Computed values

Q: What does PBE+D3(BJ) give for Li2PbNSb in P4/mmm?
A: The average volume per atom is 17 Å³ per atom.

Q: What does MACE-MPA-0 (machine-learned potential) give for Cd2SiMoO7 in Cm (-2% uniaxial strain along [010])?
A: The average volume per atom is 14 Å³ per atom.

Task: estimate the DFT (PBE) result for Ta2O5 (tantalum pentoxide) in Pmm2 (+0.8% uniaxial strain along [010]).
Answer: average volume per atom 13 Å³ per atom
As measured, unstrained Ta2O5 (Pmmm) has a volume of 12.73 Å³/atom (diffraction).

Task: estimate the DFT (PBEsol) result for Cs4TlF5 in C2/m.
Answer: average volume per atom 24 Å³ per atom

Q: What does DFT (PBEsol) give for B2 BeCo?
A: The average volume per atom is 9 Å³ per atom.
Experimentally, BeCo (Pm-3m) has a volume of 8.85 Å³/atom (diffraction).

Q: What does DFT (LDA) give for Mg (magnesium) in Im-3m?
A: The average volume per atom is 21 Å³ per atom.
Experiment gives Mg (P63/mmc) a volume of 23.79 Å³/atom (diffraction).

Task: estimate the DFT (r2SCAN) result for AlTaO4 (aluminum tantalate) in Cmc21.
Answer: average volume per atom 12 Å³ per atom
When AlTaO4 (C2/m) is measured, the volume is 11.73 Å³/atom (diffraction).

Task: estimate the PET-OMat-S (machine-learned potential) result for Mn2NiAuPb2 in R3m.
Answer: average volume per atom 21 Å³ per atom

Q: What does rSCAN give for GaAlNAs in Pmm2?
A: The average volume per atom is 16 Å³ per atom.

Task: estimate the DFT (PBE) result for Er4Ni7Ga6 in Im-3m.
Answer: average volume per atom 16 Å³ per atom

Q: What does optB88-vdW give for TiGaCl6 in R3?
A: The average volume per atom is 23 Å³ per atom.

Q: What does DFT (PBE) give for Ru2Ir2Cu3Al7 in P4mm (+2.4% biaxial strain in the (100) plane)?
A: The average volume per atom is 14 Å³ per atom.

Q: What does DFT (PBEsol) give for Rb2SCl3I3 in R3m?
A: The average volume per atom is 33 Å³ per atom.

Task: estimate the rigid-ion Morse (force field) result for rutile germanium dioxide in P42/mnm (-0.8% uniaxial strain along [100]).
Answer: average volume per atom 9 Å³ per atom
When unstrained GeO2 (P42/mnm) is measured, the volume is 9.26 Å³/atom (diffraction).

Task: estimate the PET-MAD-S 1.6 (machine-learned potential) result for rutile-type ruthenium dioxide.
Answer: average volume per atom 10 Å³ per atom
Measurements on RuO2 (P42/mnm) find a volume of 10.45 Å³/atom (diffraction).

Task: estimate the MACE-MPA-0 (machine-learned potential) result for Ta3Nb4N7 in I4/mmm (-3% biaxial strain in the (001) plane).
Answer: average volume per atom 11 Å³ per atom

Q: What does DFT (PBEsol) give for HfNbO4 in P-4m2 (+1.5% uniaxial strain along [100])?
A: The average volume per atom is 11 Å³ per atom.

Q: What does PET-OMAD-S (machine-learned potential) give for willemite-II silicon nitride?
A: The average volume per atom is 10 Å³ per atom.
Experimentally, Si3N4 (P63/m) has a volume of 10.40 Å³/atom (295 K, diffraction).

Q: What does DFT (PBEsol) give for ScFeO3 in P4mm (remark: not the ground state)?
A: The average volume per atom is 12 Å³ per atom.

Task: estimate the DFT (r2SCAN) result for Sn2Si3 in R-3m.
Answer: average volume per atom 26 Å³ per atom

Q: What does DFT (LDA) give for BAs (boron arsenide) in P63/mmc?
A: The average volume per atom is 18 Å³ per atom.
Experimentally, BAs (F-43m) has a volume of 13.63 Å³/atom (diffraction).

Q: What does DFT (r2SCAN) give for PtNi3Ge2Si2 in Pm?
A: The average volume per atom is 13 Å³ per atom.

Q: What does EAM (force field) give for CuAl5 in Pmmn (at 1.5 GPa)?
A: The average volume per atom is 15 Å³ per atom.

Task: estimate the DFT (LDA) result for bcc iron in Im-3m.
Answer: average volume per atom 10 Å³ per atom
Experimentally, it has a volume of 11.84 Å³/atom (diffraction).

Task: estimate the MACE-MPA-0 (machine-learned potential) result for Sr2TiMoTe6 in P-3m1 (remark: doubtful: it relaxed to a cell whose proportions differ from the given one's by over 8%).
Answer: average volume per atom 31 Å³ per atom

Q: What does PBE+U give for ZnCo2O4 in Fd-3m?
A: The average volume per atom is 10 Å³ per atom.

Q: What does PBE+D3(BJ) give for Nb2W2Se7Te in P3m1?
A: The average volume per atom is 21 Å³ per atom.

Q: What does DFT (PBEsol) give for cubic magnesium germanide?
A: The average volume per atom is 21 Å³ per atom.

Task: estimate the MACE-MPA-0 (machine-learned potential) result for MoAg in Cmmm (-1.6% biaxial strain in the (001) plane).
Answer: average volume per atom 16 Å³ per atom

Q: What does PET-MAD-S 1.6 (machine-learned potential) give for hexagonal diamond Si in P63/mmc?
A: The average volume per atom is 20 Å³ per atom.
As measured, Si (Fd-3m) has a volume of 20.02 Å³/atom (diffraction).

Task: estimate the PET-OMat-S (machine-learned potential) result for IrTiSi2 in Pmn21.
Answer: average volume per atom 15 Å³ per atom

Task: estimate the DFT (PBE) result for WP (tungsten phosphide) in P63/mmc.
Answer: average volume per atom 15 Å³ per atom
Measurements on WP (Pnma) find a volume of 14.39 Å³/atom (diffraction).